Computed values

DFT (PBE) run on Co2CrGa in Fm-3m finished: net magnetic moment = 0.76 μB/atom; vs experiment: saturation moment per atom = 0.7525 μB
r2SCAN+rVV10 run on Eu(OH)2Cl in P21/m (remark: the magnetic order is undecided) finished: net magnetic moment = 0.00 μB/atom
r2SCAN+rVV10 run on thallium antimony ditelluride (TlSbTe2) in C2/c finished: net magnetic moment = 0.00 μB/atom
r2SCAN+rVV10 run on Sr2MgO2Cl2 in P2_1/m finished: net magnetic moment = 0.00 μB/atom
r2SCAN+U run on Cs2CuMoF6 in Fm-3m finished: net magnetic moment = 0.00 μB/atom
DFT (PBE) run on La2Ni4Zn3 in R-3m finished: net magnetic moment = 0.00 μB/atom
r2SCAN meta-GGA run on LiNi2Be8B in R3m finished: net magnetic moment = 0.00 μB/atom
HSEsol run on CsAuSe in Cmcm finished: net magnetic moment = 0.00 μB/atom
r2SCAN meta-GGA run on W3Ir in Pm-3n finished: net magnetic moment = 0.00 μB/atom
r2SCAN meta-GGA run on CoThN2 in P4/mmm finished: net magnetic moment = 0.00 μB/atom
r2SCAN meta-GGA run on Cs2WSe4 in I4_1/a finished: net magnetic moment = 0.00 μB/atom
r2SCAN meta-GGA run on Co3Ge in Fm-3m finished: net magnetic moment = 1.11 μB/atom